DFT results

[HSE06@PBE] wurtzite GaP, on the lattice of AlP: calculated smallest direct gap = 2.061 eV [experiment: GaP (P63mc): band gap 2.19 eV (nanostructure, film, 10 K, photoluminescence excitation)]